DFT results

NiMo in P-6m2, hexagonal
functional: EAM (force field)
minimum optical phonon frequency ω_min at the Γ point (imaginary modes negative): 90.71 1/cm

Al2TaTi in C2/m, monoclinic
functional: r²SCAN
a-axis length: 11.91 angstrom
b: 3.996 angstrom
cell length c: 9.103 angstrom
theoretical density: 7.227 g/cc
average nearest-neighbour interatomic distance: 2.810 angstrom
cell angle beta (conventional cell): 115.9 deg

hcp Zn in P63/mmc, hexagonal, 2 GPa
functional: PBE+D3(BJ)
volume: 13.8 Å^3/atom
measured: Zn (P63/mmc) at ambient pressure: volume = 15.21 Å³/atom (diffraction)

SnSb2Te4, freestanding sheet, in-plane εxx = εyy = +1.6%
functional: GGA-PBE
elastic strain energy: 3.119 meV per atom
mean in-plane 2D stress (positive = tensile): 1.480 N/m

Ga4TeSeS2 in P3m1, +1.6% biaxial strain in the (0001) plane
functional: PBE+D3(BJ)
minimum optical phonon frequency ω_min at the Γ point (imaginary modes negative): 21.64 1/cm

In2SeS in P-6m2, hexagonal, (0001)-plane biaxial strain: +1%
functional: rev-vdW-DF2
volume: 28.8 Å^3/atom

ZnAuNiRh in F-43m, cubic
functional: GGA-PBEsol
magnetic moment: 0.16 μB per atom

W2AlLiO8 in P2, monoclinic
functional: GGA-PBE
formation energy: -2.35 eV per atom

NaCl-type LiH, uniaxial [111] strain of +1.6%
functional: GGA-PBEsol
volume: 8.0 Å^3/atom
measured: unstrained LiH (Fm-3m): volume = 8.16 Å³/atom (diffraction)

Al2YScO6 in P-3m1, trigonal
functional: GGA-PBE
volume: 11.3 Å^3/atom

gupeiite (Fe3Si)
functional: PET-OMat-S (machine-learned potential)
formation energy: -0.31 eV per atom
measured: formation enthalpy = -93.8 kJ/mol, or -0.243 eV/atom (298 K)

AlGaP2 in P3m1, trigonal, uniaxial [0001] strain of -0.8%
functional: GGA-PBE
harmonic mean of the directional hole effective masses: 0.338 mₑ

Ga3In5Te8 in C2, monoclinic
functional: GGA-PBEsol
volume: 29.5 Å^3/atom

LuYLa2O6 in Pm, monoclinic, uniaxial [100] strain of +3%
functional: GGA-PBE
volume: 15.1 Å^3/atom

Mo5CrN6 in P-3m1, trigonal
functional: GGA-PBE
theoretical density: 8.752 g/cc
average nearest-neighbour interatomic distance: 2.143 angstrom
a-axis length: 2.837 angstrom
cell length c: 16.77 angstrom
⟨d⟩ from the Cr site to its 6 NNs: 2.054 angstrom

ZrHfN2 in P4/mmm, tetragonal
functional: GGA-PBE
minimum optical phonon frequency ω_min at the Γ point (imaginary modes negative): 171.9 1/cm